Computed values

With HSE06, we obtain for BeZn4S3Te2 in R3m (+2% biaxial strain in the (10-10) plane) a calculated band-gap energy of 1.13 eV.

Calculations on monoclinic Ge4S7O in Cm with HSE06 yield a calculated band-gap energy of 1.22 eV.

With GW (G₀W₀@HSE06), we obtain for monoclinic Cs2Pb2BrCl5 in Cm a calculated band-gap energy of 5.23 eV.

With DD-PBE0, we obtain for triclinic MoW3S4Se4 in P1 a calculated band-gap energy of 1.35 eV.

With DD-r2SCANH, we obtain for triclinic CuPbAsO4 in P-1 (-1.5% biaxial strain parallel to (001)) a calculated band-gap energy of 4.14 eV.

Calculations on tetragonal Sc-Hf-Ti-In compound Sc4HfTiIn6 in I4/mmm with HSE06 yield a calculated band-gap energy of 0.00 eV.

With HSEsol, we obtain for roquesite (copper indium disulfide) ((001) plane strained biaxially by +3%, remaining dimensions unchanged) a calculated band-gap energy of 0.94 eV. As measured, unstrained CuInS2 (chalcopyrite, I-42d) has a band gap of 1.53 eV (300 K).

With LDA, we obtain for orthorhombic magnesium zinc selenide MgZn2Se3 in Cmc2_1 a calculated band-gap energy of 1.63 eV.

Calculations on CsTiO6Cl in P312 (+2.4% biaxial strain in the (0001) plane) with B1WC yield a calculated band-gap energy of 2.55 eV.

Calculations on trigonal Ti-W compound Ti2W in P-3m1 with PBEsol+DMFT yield a calculated band-gap energy of 0.00 eV.

Calculations on orthorhombic Ta-Hf-W compound Ta2HfW5 in Pmm2 with MS-B86bl yield a calculated band-gap energy of 0.00 eV.

With PBEsol, we obtain for CaMo2O4 in I41/amd (+2.4% uniaxial strain along [100]) a calculated band-gap energy of 0.00 eV.

Calculations on tetragonal lanthanum orthovanadate in I4_1/amd with PBEsol yield a calculated band-gap energy of 3.03 eV. Experiment gives LaVO4 (monoclinic monazite, P21/c) a band gap of 3.5 eV (powder).

Calculations on tetragonal Pt-Ag-In compound Pt2AgIn in P4/mmm with r2SCAN yield a calculated band-gap energy of 0.00 eV.

Calculations on cubic potassium lithium oxide KLiO in F-43m (in the LiAgO lattice) with HISS yield a calculated band-gap energy of 5.69 eV.

With PBEsol, we obtain for antiperovskite Y3TlC in Pm-3m a calculated band-gap energy of 0.00 eV.

With LDA, we obtain for tetragonal lanthanum aluminum silicide LaAlSi in I4_1md a calculated band-gap energy of 0.00 eV.

With optB88-vdW, we obtain for trigonal diphosphorus triselenide in P-3m1 (in the As2Se3 lattice) (remark: doubtful: the gap is so narrow that the bands may be crossed or inverted) a calculated band-gap energy of 0.08 eV.

With PBEsol, we obtain for monoclinic tantalum tungsten molybdenum carbide Ta2WMoC2 in Pm a calculated band-gap energy of 0.00 eV.

Calculations on MgRuGa in Pmmm (+0.8% biaxial strain in the (100) plane) with HSE06 yield a calculated band-gap energy of 0.00 eV.

With vdW-DF3-opt1, we obtain for rhombohedral Mo2Si3C5 in R3m (-1.5% strain applied along the [0001] axis) a calculated band-gap energy of 0.00 eV.

With HSE06, we obtain for tetragonal cadmium zinc selenide CdZnSe2 in P-4m2 (-2% biaxial strain parallel to (001)) a calculated band-gap energy of 1.80 eV. Experiment gives unstrained CdZnSe2 (alloy, F-43m) a band gap of 2.1 eV (experimental value quoted from Adachi's 2009 compilation).

With PBEsol, we obtain for Li4AgAu3Te4 in C2/m a calculated band-gap energy of 0.77 eV.

With TPSSh, we obtain for Br2ICl in C2/m (-3% biaxial strain in the (001) plane) a calculated band-gap energy of 2.03 eV.